[r2SCAN-L] CaCu2Sn2 (#129): theoretical Eg = 0.00 eV
[WC] Cs2NaCoC6N6 (#225), biaxial ε∥ = +3.6%, (001) plane: theoretical Eg = 4.21 eV
[hybrid DFT (HSE06)] CdGeAs2 (Ama2): theoretical Eg = 0.00 eV; vs measured: CdGeAs2 (phase not stated): band gap = 0.53 eV (crystalline state, from electrical measurements)
[DFT (PBEsol)] Cr2PdS6 (P-31m), at 2 GPa: theoretical Eg = 0.00 eV
[OFR2] BaRhSi (#198): theoretical Eg = 0.00 eV
[HSE06+D3(BJ)] As2SSe2 (#12), at 1 GPa: theoretical Eg = 1.10 eV; vs measured: As2SSe2 (amorphous) at ambient pressure: optical gap = 1.62 eV (298 K, photon energy where absorption coefficient is about 8 cm-1, optical transmission)
[r2SCAN-L] hexagonal C40 TiSi2: theoretical Eg = 0.00 eV; vs measured: TiSi2 (Fddd): band gap = 0 eV (a metal, no gap)
[DFT (r2SCAN)] Zr6FeGaSn (P-6), -3% biaxial strain in the (0001) plane: theoretical Eg = 0.00 eV
[GW (G0W0 from r2SCAN)] K4CuAgSbBi (#8), +0.5% axial strain in the [001] direction: theoretical Eg = 1.74 eV
[HLE16] LiNbO3-type MgTiO3 (R3c), -2% biaxial strain in the (0001) plane: theoretical Eg = 3.28 eV; vs measured: unstrained MgTiO3 (R-3): band gap = 3.7 eV (298 K)
[r2SCAN+rVV10] CoAsO4 (#12) (remark: doubtful: two programs disagree under rev-vdW-DF2): theoretical Eg = 1.82 eV
[hybrid DFT (HSE06)] KTlI2 (#166), at 6 GPa: theoretical Eg = 3.49 eV
[mTASK] Tl2SnSeTe (#11): theoretical Eg = 1.17 eV
[DFT-LDA] Ir2Cu3Al3 (#156), biaxial ε∥ = +1.5%, (0001) plane: theoretical Eg = 0.00 eV
[hybrid DFT (HSE06)] In3Al4As4Bi3 (#160): theoretical Eg = 0.00 eV
[hybrid DFT (HSE06)] Na2LaSbSe4 (P2/m): theoretical Eg = 1.57 eV
[GW (G0W0 from HSE06)] K2Ga2IBr5 (#1): theoretical Eg = 2.28 eV
[DFT-LDA] Mn2IrZn2PtAl2 (#115): theoretical Eg = 0.00 eV
[hybrid DFT (HSE06)] Ag2YAsO4 (#10): theoretical Eg = 0.76 eV
[MS-B86bl] Sc2CuGaO5 (#156): theoretical Eg = 0.00 eV
[hybrid DFT (HSE06)] Mg5HgS4Se2 (#156): theoretical Eg = 2.24 eV
[hybrid DFT (HSE06)] Zr5CrN6 (C2/m) (remark: not the ground state): theoretical Eg = 0.00 eV
[r2SCAN-L] Sr4In3AuN4 (#107): theoretical Eg = 0.00 eV
[HSE12s] Pt2Te2Se3S5 (#1): theoretical Eg = 0.63 eV
[M05-2X] SiSn (#82), biaxial ε∥ = +0.8%, (001) plane: theoretical Eg = 2.60 eV
[DFT (PBEsol)] Sc4BiSe3 (Fmmm): theoretical Eg = 0.00 eV
[vdW-DF3-opt1] NiAu3In (#107), at 5 GPa: theoretical Eg = 0.00 eV
[hybrid DFT (HSE06)] Cu2Ga2SiGeSe8 (#5): theoretical Eg = 2.15 eV
[HISS] Ti5Mo4Ni (#123): theoretical Eg = 0.00 eV
[vdW-DF2] Mn2B (#140), biaxial ε∥ = +3%, (001) plane: theoretical Eg = 0.00 eV; vs measured: unstrained Mn2B (phase not stated): band gap = 0 eV (a metal, no gap)
[rVV10] C22H14N2O2S (#15), biaxial ε∥ = -0.8%, (100) plane: theoretical Eg = 1.61 eV
[BEEF-vdW] RbCuGeF6 (#149): theoretical Eg = 0.68 eV